Computed values

| Formula | Symmetry | observed | Method | Mean atomic volume [Å^3/atom] |
|---|---|---|---|---|
| Cs<sub>4</sub>AcY<sub>3</sub>Te<sub>8</sub> | C2/m | - | r2SCAN | 41.5 |
| RbHg<sub>2</sub>AlTe<sub>4</sub> | I222 | - | MACE-MPA-0 (machine-learned potential) | 40.3 |
| rocksalt lead(II) telluride | - | volume = 33.73 Å³/atom (diffraction) | PBEsol | 33.4 |
| V<sub>2</sub>WSiGe<sub>5</sub> | P1 | - | PBEsol | 14.2 |
| SrMgAgSn2 | I-4m2 | - | PET-OMAD-S (machine-learned potential) | 25.7 |
| BaMgAg | I4/mmm | - | r2SCAN | 31.8 |
| zirconium titanate | P2/c | - | SevenNet-0 (machine-learned potential) | 11.0 |
| Pd<sub>3</sub>Au | I4/mmm | - | MACE-MPA-0 (machine-learned potential) | 16.2 |